Simulation summary

* C15 CaAl2 (Fd-3m): AM05 second-order elastic constant C33 122 GPa, second-order elastic constant C44 45.0 GPa, second-order elastic constant C66 45.0 GPa
* NaCl-type SmS, 4f electrons treated as valence: r2SCAN0 second-order elastic constant C33 128 GPa, second-order elastic constant C44 27.1 GPa, second-order elastic constant C66 27.1 GPa [measured: C44 = 26.9 GPa (cubic)]
* cubic NdB₆ (Pm3̄m): LAK second-order elastic constant C33 482 GPa, second-order elastic constant C44 73.2 GPa, second-order elastic constant C66 73.2 GPa [measured: C44 = 59 GPa (single crystal, 200 K, ultrasonic)]
* scheelite-type MoCaO₄ (I4₁/a): RPBE second-order elastic constant C33 89.2 GPa, second-order elastic constant C44 24.4 GPa, second-order elastic constant C66 28.6 GPa [measured: C33 = 126 GPa (single crystal, 293 K), C44 = 36.9 GPa (single crystal, 293 K), C66 = 45.8 GPa (powellite, single crystal, 298 K)]
* monoclinic NbSe₃ (P2₁/m): vdW-DF2 second-order elastic constant C33 52.2 GPa, second-order elastic constant C44 21.4 GPa, second-order elastic constant C66 11.1 GPa
* β-Ga2O3 (C2/m): rVV10 second-order elastic constant C33 300 GPa, second-order elastic constant C44 44.0 GPa, second-order elastic constant C66 86.2 GPa
* alpha-Bi₂Mg₃: OFR2 second-order elastic constant C33 78.1 GPa, second-order elastic constant C44 16.2 GPa, second-order elastic constant C66 16.4 GPa
* AlB2-type CrB₂: HSEsol second-order elastic constant C33 418 GPa, second-order elastic constant C44 185 GPa, second-order elastic constant C66 279 GPa [measured: C33 = 343.3 GPa (single crystal, 300 K, rectangular parallelepiped resonance), C44 = 143.1 GPa (single crystal, 300 K, rectangular parallelepiped resonance), C66 = 233.2 GPa (single crystal, 300 K, rectangular parallelepiped resonance)]
* orthorhombic Cu₃YBa₂O₇ (Pmmm): r2SCAN+D4 second-order elastic constant C33 171 GPa, second-order elastic constant C44 59.3 GPa, second-order elastic constant C66 98.9 GPa
* α-Sr3(PO4)2 (R-3m): HSEsol second-order elastic constant C33 212 GPa, second-order elastic constant C44 49.0 GPa, second-order elastic constant C66 47.4 GPa
* ErPdBi (F-43m): revPBE second-order elastic constant C33 119 GPa, second-order elastic constant C44 38.0 GPa, second-order elastic constant C66 38.0 GPa
* CaTi2O4-type Cr₂MgO₄: revPBE second-order elastic constant C33 325 GPa, second-order elastic constant C44 109 GPa, second-order elastic constant C66 100 GPa
* cubic LaB₆ (Pm3̄m): HSEsol second-order elastic constant C33 509 GPa, second-order elastic constant C44 94.1 GPa, second-order elastic constant C66 94.1 GPa [measured: C44 = 84 GPa (single crystal, 200 K, ultrasonic)]
* wulfenite (MoPbO₄): PBE+U second-order elastic constant C33 84.6 GPa, second-order elastic constant C44 22.7 GPa, second-order elastic constant C66 32.4 GPa [measured: C33 = 92 GPa (ultrasound velocities), C44 = 26.7 GPa (experiment of Coquin 1971), C66 = 33.7 GPa (experiment of Coquin 1971)]
* orthorhombic Mo₂BC (Cmcm): LAK second-order elastic constant C33 567 GPa, second-order elastic constant C44 170 GPa, second-order elastic constant C66 176 GPa
* hcp Zr: optB88-vdW second-order elastic constant C33 165 GPa, second-order elastic constant C44 22.4 GPa, second-order elastic constant C66 38.6 GPa [measured: C33 = 166 GPa (experimental value quoted from Landolt-Börnstein), C44 = 32.14 GPa (hcp, single crystal, 298 K), C66 = 43.2 GPa (α, single crystal, 73 K)]